DFT results

| formula | symmetry | case | experiment | theory | remark | result |
|---|---|---|---|---|---|---|
| Cu2ZnSiO4 | P-3m1 | - | - | rigid-ion Morse (force field) | without LO-TO splitting | highest-frequency Γ mode without LO–TO splitting 1098 cm-1 |
| Li₂NbOsS₆ | R3̄ | - | - | MACE-MPA-0 (machine-learned potential) | - | formation energy from the elements -0.57 eV per atom |
| W₂Mo₂Se₇Te | P3m1 | - | - | GFN1-xTB (tight binding) | - | elastic constant C13 14.74 GPa; elastic constant C33 88.90 GPa; elastic constant C44 16.01 GPa; ν_VRH 0.222 |
| Y₂Sc₃N₅ | R3̄m | -3% axial strain along [0001] at fixed cross-section | - | GGA-PBEsol | - | strain-induced change in total energy 14.26 meV atom⁻¹; σ (uniaxial, tension positive) -12.12 GPa |
| B20 NiSi | P2₁3 | +3.6% [111] uniaxial strain | unstrained NiSi (Pnma): volume 12.10 Å³/atom (diffraction) | GGA-PBEsol | - | average volume per atom 11.3 Å³/atom |
| In₃N₂Sb | Imm2 | - | - | r2SCAN+rVV10 | - | D(E) averaged from about 0.2 eV below to about 0.2 eV above E_F 0.182 states/eV per atom |
| YPdInO₄ | I4mm | - | - | MACE-MPA-0 (machine-learned potential) | - | average volume per atom 12.9 Å³/atom |
| Pd | - | - | - | GGA-PBE | - | D(E) averaged from about 0.2 eV below to about 0.2 eV above E_F 2.268 states/eV per atom; mean carrier speed at the Fermi energy 2.761 10⁵ m/s |
| SnGe₃Se₄ | Pm | - | - | LDA | - | m_h* (harmonic average over directions) 0.376 m_0 |
| H₁₂CuSnN₂O₆ | P1̄ | - | - | MS2 | doubtful | CBM effective mass 3.85 m_0 |
| Pd₃Ir | C2/c | constrained to the Pd₃Ni lattice | - | LDA | - | D(E) averaged from about 0.2 eV below to about 0.2 eV above E_F 1.329 states/eV per atom |
| WCo2Al | Fm-3m | spins ferromagnetic | - | LDA | doubtful | D(E) averaged from about 0.4 eV below to about 0.4 eV above E_F 1.067 states/eV per atom; degree of spin polarisation around E_F -21.02 % |
| Ge₂V₂Te₅ | P3̄m1 | - | - | rVV10 | - | average volume per atom 27.2 Å³/atom |
| Mg₃Zn₅O₈ | Pm | - | - | LDA | - | unit-cell parameter a 5.565 Å; b lattice parameter 3.222 Å; unit-cell edge length c 10.22 Å; density 4.780 g/cm3; average nearest-neighbor distance ⟨d_NN⟩ 1.949 Å; conventional unit cell angle β 90.00 ° |
| Na2LaNdO4 | I-4m2 | - | - | GGA-PBEsol | - | formation energy from the elements -2.73 eV per atom |
| pyrochlore Y₂Mn₂O₇ | - | - | - | PBE+U | - | largest single-site spin moment (m_max) 3.200 μB |
| GeScInTe₄ | Cmme | - | - | GGA-PBE | - | D(E) averaged from about 0.4 eV below to about 0.4 eV above E_F 0.391 states/eV per atom |
| PbSnI₆ | - | atomically thin sheet, +4.8% in-plane biaxial strain | - | HSE06+D3(BJ) | - | theoretical smallest valence-to-conduction band gap at the same k-point 1.955 eV |
| AgBiSe₂ | P3m1 | - | AgBiSe2 (P-3m1): density 7.95 g/cm³ (300 K, X-ray density) | GGA-PBE | - | unit-cell parameter a 4.806 Å; unit-cell edge length c 6.507 Å; density 6.057 g/cm3; average nearest-neighbor distance ⟨d_NN⟩ 2.690 Å |
| Fe₂Ni | Cmme | - | - | EAM (force field) | - | softest optical mode frequency at q = 0 (negative if unstable) -44.58 cm-1 |
| ZrCl4 | P2/c | - | - | GLLB-SC | - | CBM effective mass 2.96 m_0 |
| Li₂TaNbO₆ | R3 | -1.2% isotropic strain within the (0001) plane | - | PBE0@PBE | - | theoretical smallest valence-to-conduction band gap at the same k-point 6.765 eV |
| Pt₂SSe₃ | - | atomically thin sheet, -1% in-plane biaxial strain | - | GGA-PBE | doubtful | conduction band minimum below the vacuum level 4.17 eV |
| NaScZr₂O₆ | I4̄2m | - | - | GGA-PBE | doubtful | CBM effective mass 2.35 m_0 |